First-principles data

crystal  space group  case  experiment  functional  remark  result
Br in place of one W atom 4.6 Å below the W(100) surface  -  -  -  RPBE on rescaled rev-vdW-DF2 geometries  the same calculation in rev-vdW-DF2 missed its lab check on pure metals; run without spin, though it may be magnetic  E_sub (Br from HBr(g) − ½H₂(g), W to W(s)) 5.96 eV
neutral Zr atom interacting with a neutral Sn atom in vacuum  -  lowest electronic state found, head-on collision, by centre-of-mass energy  -  scalar-relativistic r2SCAN  not checked against measurements  r_min(E = 300 eV) 0.943 Å; r_min(E = 1000 eV) 0.698 Å; r_min(E = 3000 eV) 0.4937 Å
neutral Cl atom interacting with a neutral Fe atom in vacuum  -  lowest electronic state found, relative to the separate atoms  -  scalar-relativistic Hartree-Fock  not checked against measurements  interaction potential at an internuclear distance of 1.8 Å -0.652 eV
Nb  #229  hop of a single Ge impurity into an adjacent Nb vacancy, 2.86 Å jump with fractional vector 0.5, 0.5, 0.5  -  GGA-PBEsol  not checked against measurements  migration energy E_m 0.65 eV
In substituting for one Co atom at a depth of 0.2 Å in Al/Co-terminated CoAl(110)  -  In relaxes off the site  -  r2SCAN+rVV10 on rescaled rev-vdW-DF2 geometries  the same calculation in rev-vdW-DF2 missed its lab check on pure metals; the slab may have a lower magnetic state  reaction energy for substituting In for Co, consuming InH₃(g) and releasing 3/2 H₂(g) and ferromagnetic Co(s) -2.28 eV; impurity segregation energy, E(this site) − E(same site type 4.1 Å deep) -3.97 eV
SnO₂(110) (rutile, fluorinated, F coverage 9.3 nm⁻²)  -  reaction SnCl* + F* + HCl(g) → SnCl2* + HF(g) at a top Sn atom (originally bonded to 5 O and 1 F), 1.29 nm² cell  -  ωB97M-V//r2SCAN+rVV10  not checked against measurements; a state may be metastable; sensitive to the slab's thickness  ΔE of ligand uptake 2.57 eV
slab model of the monoclinic HfO₂ (001) surface (P21/c, free-standing, 6 cation layers)  -  with 2 HCl taken up on each face per 26 Å² cell  -  one-shot HSE06 on r2SCAN+rVV10 orbitals and geometries  not checked against measurements  surface energy per unit area (mean of both faces, relative to the crystal and free HCl at 0 K) -0.02 J m-2; energy measured from the monoclinic (P21/c) bulk and a reservoir of free HCl at 0 K -5.6 meV per cation; [E(slab + n HCl) − E(bare slab) − n E(HCl)]/n -1.347 eV
amorphous In-Zn mixed oxide with a molar In-to-Zn ratio of 1:3  -  O atom (bonded to 1 In and 3 Zn; 3.78 Å from the defect) at interstitial H (charge +1; as a hydroxyl; nearest metals Zn at 2.3 Å, In at 2.7 Å, Zn at 2.7 Å, Zn at 2.8 Å and In at 2.8 Å)  -  r²SCAN  such values missed their lab check; a learned potential made the glass  ¹⁷O quadrupole coupling C_Q (eQV_zz/h) -1.47 MHz; electric field gradient asymmetry parameter 0.49
bare Co(0001)  -  reaction Hacac → acac* + H* (by O-H scission; Hacac = acetylacetone (enol)), 0.84 nm² cell  -  RPBE//r2SCAN+rVV10  r2SCAN+rVV10 missed its lab check on barriers  activation barrier from the adsorbed state 0.76 eV; transition-state energy relative to the separated reactants 1.58 eV
Hf(C₂H₃O₂)(OH)₅²⁻ ion in water solution  -  pentagonal bipyramidal, singlet, ligand bound by 2 carboxyl O; ligand, in any protonation state: acetate  -  B3LYP-D4/C-PCM with 12 explicit outer waters  -  mean coordination bond length ⟨Hf–O(carboxyl)⟩ 2.364 Å; average Hf–O distance to the hydroxo ligands 2.120 Å; number of H-bonds donated to outer-shell waters 2; number of solute–outer water hydrogen bonds with the solute as acceptor 11
Rh(111) with 4.0 Cl per nm² on its terrace  -  etch step *RhCl + *Cl → RhCl2(g) (the Rh is an adatom, and takes Cl from the terrace), 0.99 nm² cell  -  r2SCAN+rVV10  r2SCAN+rVV10's magnetism here may be an artefact; the open-shell product is less sure  ZPE correction to the reaction energy with products fully separated -0.03 eV
orthorhombic WF₆  -  -  volume = 14.36 Å³/atom (diffraction)  rev-vdW-DF2  has imaginary modes  volume per atom 15.2 A^3/atom